DFT results

CuAlTiS4 (Imma), neutral Ti-on-Al antisite, 28-atom cell, from the pure elements | HSE (remark: doubtful: it includes the strain energy of another functional's geometry) | defect formation energy: -0.90 eV
orthorhombic AgCNS (Pnnm), Se substitutional on S (SeS), with 25% selenium | HSE | theoretical widest DOS gap near the Fermi level E_F: 3.213 eV | theoretical energy gap between occupied and unoccupied states: 3.213 eV [expt.: AgCNS (C2/c): band gap = 3.4 eV (powder, nanostructure, diffuse reflectance)]
orthorhombic Hf4C3O (Cmmm) | r²SCAN | unit cell dimension a: 6.554 Å | lattice constant b: 9.220 Å | c: 3.260 Å
hexagonal LaGa2 (P6/mmm) | SevenNet-0 (machine-learned potential) | volume: 24.1 Å3/atom [expt.: volume = 23.79 Å³/atom (diffraction)]